DFT results

compound; symmetry; case; method; remark; result; measured
HfNb2Pd15Si3; Cmmm; -; hybrid DFT (HSE06); doubtful: it includes the strain energy of another functional's geometry; E_mix (ref. NbPd₅Si and HfPd₅Si, both P4/mmm) 2.257 meV per atom; -
(001)-oriented GaAu₆Mg₅ surface; Immm; 20.8 Å thick layer; MVS; -; work function Φ 4.11 eV; -
Al₄Ca; I4/mmm; Sc dopant on a Ca site (ScCa), substitution level 1/9; DFT (r2SCAN); -; substitution energy E_sub 0.95 eV; -
(001)-oriented nickel tungsten oxide surface; P2₁/c; 7.5 Å thick layer; PBEsol+U; -; net magnetic moment μ 0.33 μ_B/atom; -
HgMgS₂; Pna2₁; -; DFT (r2SCAN); -; hole eff. mass (directional harmonic avg.) 0.615 m_0; -
LaTl2P2S7; C2/m; -; DD-PBE0; -; "calculated width of the largest electronic gap close to E_F 3.410 eV; calculated highest occupied to lowest unoccupied eigenvalue gap 3.410 eV"; -
Mg4AgIn5; P4/mmm; (110) surface, 6.8 Å film; HSE03; -; calculated electronic band gap 0.00 eV; -
In₂CaBa₂Sb₄; C2/m; -; DFT (r2SCAN); doubtful; near-Fermi-level density of states (DOS, window half-width ≈ 0.4 eV) 0.229 states/eV per atom; -
(100)-oriented CuPdMg₃ surface; Cmcm; 6.7 Å thick layer; DFT (r2SCAN); -; work function Φ 3.95 eV; -
AuKTe; P6₃/mmc; -; DFT (r2SCAN); -; "unit-cell edge length a 4.714 Å; unit-cell parameter c 9.789 Å"; a = 4.646, c = 9.744 Å (diffraction)
GaHfS; P4/nmm; neutral antisite S on the Ga sublattice (SGa), relative to the pure elements, supercell of 48 atoms; PET-OMat-S (machine-learned potential); -; formation energy -0.80 eV; -
In2Ga2P3As; -; (11-20) film, about 10 Å thick (on the ordered crystal's own axes), with Sb for the outermost As; DFT (r2SCAN); -; electron affinity 3.73 eV; -
Rh2AgZn3; Cmmm; neutral Zn vacancy (14-fold site), 24-atom cell; r²SCAN+D3(BJ)+SOC; -; near-Fermi-level density of states (DOS, window half-width ≈ 0.4 eV) 0.320 states/eV per atom; -
InAgTi; P6₃/mmc; -; DFT (PBEsol); -; lowest ω_opt(Γ) (< 0 if imaginary) 51.09 cm-1; -
(100)-oriented BiSr₂RbO₅ surface; Immm; 6.3 Å thick layer; DFT (r2SCAN); -; E_vac − E_VBM 4.31 eV; -
V2MoO6; P42/mnm; (100) surface, 9.3 Å film; v2-sregTM; doubtful; work function Φ 5.71 eV; -
Rh₃Ti₂; -; (001) film, thickness ≈ 8 Å; HISS; -; work function Φ 4.16 eV; -
V4In2CN; P-3m1; P substituting for N, 1 in 4; DFT-LDA; -; near-Fermi-level density of states (DOS, window half-width ≈ 0.4 eV) 0.791 states/eV per atom; -
AlNiCoFe; F4̄3m; neutral antisite Co on the Al sublattice (CoAl), cell size N_atoms = 32; DFT (PBEsol); -; "near-Fermi-level density of states (DOS, window half-width ≈ 0.4 eV) 0.959 states/eV per atom; spin polarization P close to the Fermi level -59.58 %; max. atomic spin moment m_s 2.745 Bohr magnetons"; -
BaNb7O9; P4/mmm; C substituting for O (site 3 of 4), 5.56% C; hybrid DFT (HSE06); -; near-Fermi-level density of states (DOS, window half-width ≈ 0.4 eV) 0.141 states/eV per atom; -
NiRh₂Ti; P4/mmm; Pd dopant on a Ni site (PdNi), substitution level 1/8; r²SCAN+rVV10; -; substitution energy E_sub -0.01 eV; -
(100)-oriented Zn₅STe₄ surface; Imm2; 6.3 Å thick layer; DFT (r2SCAN); -; electron affinity 3.54 eV; -
CuAl2-type Ta2Ni; I4/mcm; -; PBEsol+DMFT; -; "max. long-lived d moment (PM state) 0.048 Bohr magnetons; largest instantaneous d-shell magnetic moment 1.083 Bohr magnetons"; -
Ag₃ZrS₄; P4̄3m; -; DFT (r2SCAN); -; near-Fermi-level density of states (DOS, window half-width ≈ 0.4 eV) 0.703 states/eV per atom; -
SrPbSn2O6; I-42m; -; MACE-MPA-0 (machine-learned potential); -; largest normal-mode wavenumber at the simulation cell's Brillouin-zone center 670.8 cm-1; -
LaAuAs; P63/mmc; Sn substituting for As, 1 in 8; hybrid DFT (HSE06); -; substitution energy E_sub 0.67 eV; -
(112̄0)-oriented MnTlAsI₆ surface; P312; 11.0 Å thick layer; GAM; -; max. atomic spin moment m_s 4.423 Bohr magnetons; -
Ga₅InSb₆; P3m1; neutral Ga-site vacancy (VGa) (site 5 of 5), relative to the pure elements, supercell of 36 atoms; DFT (r2SCAN); doubtful; formation energy 2.30 eV; -
In₂Zn₃Ge₃N₈; Cmm2; neutral In-site vacancy (VIn) (site 2 of 2), cell size N_atoms = 32; BEEF-vdW; -; near-Fermi-level density of states (DOS, window half-width ≈ 0.4 eV) 0.244 states/eV per atom; -
W₂Se₃Te; Pm; sheet, 1-layer-thick film; r²SCAN+rVV10; doubtful: the gap is so narrow that the bands may be crossed or inverted; calculated min. direct gap 0.314 eV; -
(101̄0)-oriented Ga₄CuNi₂Y surface; R3̄m; 3.5 Å thick layer; DFT (r2SCAN); -; "average nearest-neighbor distance ⟨d_NN⟩ 2.423 Å; film thickness t from the outermost nuclear positions 4.267 Å; minimum interatomic distance 2.286 Å"; -
AlPtCoMn; F4̄3m; -; DFT (r2SCAN); -; "near-Fermi-level density of states (DOS, window half-width ≈ 0.2 eV) 0.220 states/eV per atom; Fermi-surface average of v_F 7.632 10⁵ m/s; spin polarization P close to the Fermi level 69.12 %; max. atomic spin moment m_s 3.620 Bohr magnetons"; -